- Co2Fe2N in No. 123, 2.5 GPa: DFT-PBE atomic volume 10.4 Å^3/atom
- C5Si3Ti2 in No. 156, 8 GPa: DFT (r2SCAN) ΔV/V -3.713 %
- ZrOS (zirconium oxide sulfide) in No. 198: PET-OMAD-S (machine-learned potential) atomic volume 15.2 Å^3/atom; vs experiment: volume 15.40 Å³/atom (diffraction)
- MoSTe in No. 160, [1-100] axis strained uniaxially by +1%: rVV10 minimum optical phonon frequency ω_min at the Γ point (imaginary modes negative) 152.3 1/cm
- Al5P2As3 in R3m: RPBE hole eff. mass (directional harmonic avg.) 0.275 m_0
- cubic strontium titanium trioxide in No. 221, +3% [001] uniaxial strain, lateral dimensions fixed: r²SCAN+D3(BJ) calculated energy gap 2.16 eV; vs experiment: unstrained SrTiO3 (Pm-3m): band gap 3.2 eV (powder, photoelectrochemical photocurrent spectrum)
- PtSiTi in No. 62, under biaxial strain of -4.5% in the (001) plane: PET-MAD-S 1.6 (machine-learned potential) (remark: without LO-TO splitting) highest optical phonon frequency at Γ 458 1/cm
- rutile-type silicon(IV) oxide, strained +1.2% in shear between [001] and [100]: DFT-PBE mean distance to the closest neighbouring atom 1.769 Å, shortest Si nearest-neighbour distance 1.769 Å, maximum first-shell bond length around silicon 1.837 Å
- GaO4SrY in No. 107: DFT-PBEsol atomic volume 12.4 Å^3/atom
- ScHfSi in P63/mmc: MACE-MPA-0 (machine-learned potential) atomic volume 18.5 Å^3/atom
- Sb2Te3 (diantimony tritelluride) in No. 166, under biaxial strain of +1% in the (0001) plane: r²SCAN+D3(BJ) atomic volume 33.0 Å^3/atom; vs experiment: unstrained Sb2Te3 (R-3m): volume 31.24 Å³/atom (diffraction)
- S4WZr in No. 187, under biaxial strain of +2% in the (0001) plane: PBE+D3(BJ) strain energy per atom 10.17 meV atom⁻¹, mean in-plane stress σ_∥ (positive = tensile) 4.366 GPa
- K4AgAuBi2 in C2/m, +1% biaxial strain in the (100) plane: HSE06@PBE calculated minimum direct band gap 1.613 eV
- Ge2N4Si in No. 6, [010] axis strained uniaxially by +1%: PET-OMAD-S+D3(BJ) (machine-learned potential) atomic volume 11.6 Å^3/atom
- Li2O in Fm-3m: PBE+D3(BJ) atomic volume 7.7 Å^3/atom; vs experiment: volume 8.19 Å³/atom (diffraction)
- AsSbSi2Te5 in No. 156: rev-vdW-DF2 volumetric mass density 5.922 g/cm3, mean distance to the closest neighbouring atom 2.910 Å, a 4.149 Å, c lattice constant 16.76 Å, mean bond length between the Si site and its 6 nearest neighbours 2.906 Å